Computed values

| formula | space group | system | experimental value | theory | result |
|---|---|---|---|---|---|
| Ge$_2$N$_2$O | Imm2, No. 44 | - | - | DFT (r2SCAN) | longest Ge bond length in the first coordination shell 1.846 angstrom |
| MgAc$_2$O$_4$ | I4/mmm, No. 139 | - | - | MACE-MPA-0 (machine-learned potential) | bulk modulus B$_0$ 124 GPa |
| KNaO | P4/nmm, No. 129 | - | - | hybrid DFT (HSE06) | calculated E$_g$ (direct) 3.834 eV |
| ScNb$_2$Al$_4$ | I4/mmm, No. 139 | - | - | SevenNet-0 (machine-learned potential) | heat of formation -0.4 eV atom⁻¹ |
| Pb$_4$HgS$_3$Se$_2$ | I4mm, No. 107 | - | - | HSEsol | electronic density of states near the Fermi level (within about 0.2 eV) 0.030 states/eV per atom |
| TaVRu$_2$ | P4/mmm, No. 123 | at the lattice parameters of ZrVRu$_2$ | - | MACE-MPA-0 (machine-learned potential) | softest optical mode frequency at q = 0 (negative if unstable) -65.11 cm⁻¹ |
| PbTiO$_3$ | P2$_1$/m, No. 11 | biaxially strained by +3% in the (100) plane | unstrained PbTiO3 (P4mm): volume 12.66 Å³/atom (90 K, diffraction) | DFT (PBEsol) | average volume per atom 16 Å3/atom |
| 3R-TaSe2 | R3m | - | TaSe2 (P63/mmc): volume 21.58 Å³/atom (diffraction) | HSE06+D3(BJ) | average volume per atom 20 Å3/atom |
| As$_5$P$_3$ | P3m1, No. 156 | uniaxial [11$\bar{2}$0] strain of +2% | - | HISS+SOC | electronic density of states near the Fermi level (within about 0.2 eV) 0.053 states/eV per atom |
| Ge$_2$PtS$_6$ | C2/m, No. 12 | - | - | rev-vdW-DF2 | calculated E$_g$ (direct) 1.029 eV |
| Nb$_2$PdSi$_2$ | Immm, No. 71 | uniaxial [100] strain of +1.5% | - | DFT (r2SCAN) | lattice constant a 3.826 angstrom; unit cell dimension b 5.195 angstrom; c-axis length 7.694 angstrom; mass per unit volume 7.566 g cm⁻³; mean NN distance 2.498 angstrom; smallest first-neighbour distance of niobium 2.710 angstrom |
| ordered ZnSe$_{0.25}$S$_{0.5}$Te$_{0.25}$ | Cm, No. 8 | +3.6% strain along the [100] axis, no transverse cell relaxation | - | hybrid DFT (HSE06) | calculated E$_g$ (direct) 1.479 eV; strain energy E$_s$ 9.569 meV per atom; tension-positive uniaxial stress 3.624 GPa |